Calculations on V2MoO8 (Cmm2) (uniaxially strained by -1% along [001]) with DFT (PBEsol) yield a strain energy per atom of 0.194 meV per atom and a longitudinal stress in uniaxial tension (+) or compression (−) of -0.501 GPa.

With HSE06+BSE, we obtain for magnesium fluorotitanate (C2/m) an EB of the lowest-lying direct exciton of 3.519 eV, a spectral position of the lowest-energy bright exciton of 4.616 eV and an index of refraction at 589 nm (excitons included) of 1.590.

Experiment gives MgZn3Te4 (alloy, F-43m) a band gap of 2.4 eV (UV-vis-NIR transmittance). With hybrid DFT (HSE06), we obtain for MgZn3Te4 (Amm2) a calculated bandgap energy of 2.36 eV.

With PET-OMAD-S (machine-learned potential), we obtain for CuZnIn2 (P63/mmc) a GH of 7.43 GPa, a VRH-averaged elastic modulus E of 21.43 GPa, an elastic tensor component C11 of 101.1 GPa, an elastic tensor component C12 of 65.66 GPa, an elastic tensor component C13 of 45.70 GPa and an elastic tensor component C33 of 63.36 GPa.

Calculations on MgCu4Sn (F-43m) with DFT (PBEsol) yield a heat of formation of -0.15 eV/atom.

Calculations on pyrite-type zinc dioxide (ε_biax = +1% in the (110) plane) with G0W0+BSE (remark: doubtful: the k-points may have missed a band edge, or a crossing of bands) yield a spectral position of the lowest-energy bright exciton of 4.505 eV.

Calculations on BaNi3 (R-3m) with DFT (PBEsol) yield a lattice constant a of 4.062 Å, a lattice constant c of 15.68 Å, a density ρ of 6.967 g/cm³ and an average nearest-neighbor distance of 2.477 Å.

Calculations on BaMgAl3 (F222) with hybrid DFT (HSE06) yield a DOS near EF (about ±0.4 eV) of 0.291 states/eV per atom.

Calculations on CaMgO2 (P4/nmm) with optB88-vdW yield an atomic volume of 12.8 A^3/atom.

With M05, we obtain for SiSSe (Cmmm) a calculated bandgap energy of 3.98 eV.

Calculations on In5Sb3Te3 (Pmm2) with CAM-B3LYP yield a calculated bandgap energy of 3.05 eV.

Calculations on Tl2Ga2S3Te (P3m1) with HISS+SOC yield a calculated bandgap energy of 0.89 eV.

Calculations on Pd5Ni (P4/mmm) with MACE-MPA-0 (machine-learned potential) yield a GH of 55.02 GPa, a VRH-averaged elastic modulus E of 147.4 GPa, an elastic tensor component C11 of 240.1 GPa, an elastic tensor component C12 of 79.74 GPa, an elastic tensor component C13 of 135.4 GPa and an elastic tensor component C33 of 192.8 GPa.

Calculations on Ti4Al (I4/m) with r²SCAN+D3(BJ) yield a DOS near EF (about ±0.2 eV) of 1.202 states/eV per atom.

Calculations on Al4AsSb3 (P3m1) with r²SCAN+D3(BJ) yield an atomic volume of 27.3 A^3/atom.

With PET-OMat-S (machine-learned potential), we obtain for K4Na2Li2Te3Se (Fmm2) a shear sound speed (polycrystalline) of 1.863 km s⁻¹ and a θD from elastic constants of 194.3 K.

Calculations on LaPtGe3 (I4mm) with DFT (r2SCAN) yield a lattice constant a of 4.533 Å, a lattice constant c of 9.883 Å, a density ρ of 9.025 g/cm³ and an average nearest-neighbor distance of 2.639 Å.

With DFT (PBEsol), we obtain for Sn5C4Ge (I-4) an elastic tensor component C13 of 77.94 GPa, an elastic tensor component C33 of 174.0 GPa, an elastic tensor component C44 of 91.44 GPa, a νH of 0.237, a theoretical Vickers hardness (Hv, empirical model) of 10.51 GPa and a longitudinal wave velocity of the polycrystalline aggregate of 5.527 km s⁻¹.

With BEEF-vdW, we obtain for Ir2BiSbP2 (P21) a max. Γ phonon freq. (computed cell) of 440.2 cm^-1.

With revTPSS, we obtain for Sn (Cmcm) a DOS near EF (about ±0.4 eV) of 0.076 states/eV per atom.

With DFT (PBEsol), we obtain for potassium dichloroiodate(I) (P63/mmc) a reciprocal of the direction-averaged inverse hole effective mass of 1.860 m_e, an elastic tensor component C11 of 10.85 GPa, an elastic tensor component C12 of 6.86 GPa, an elastic tensor component C13 of 9.85 GPa and an elastic tensor component C33 of 24.33 GPa.

With DFT (r2SCAN), we obtain for AgCu5 (P4/mmm) (P = 5 GPa) an atomic volume of 12.1 A^3/atom.

Calculations on Cs2CrF5 (P4/mmm) with DFT (r2SCAN) yield a max. Γ phonon freq. (computed cell) of 567.5 cm^-1 and a largest on-site spin moment of 2.529 μ_B.

With HSEsol, we obtain for CaZnGe (Cmcm) a DOS near EF (about ±0.4 eV) of 0.171 states/eV per atom.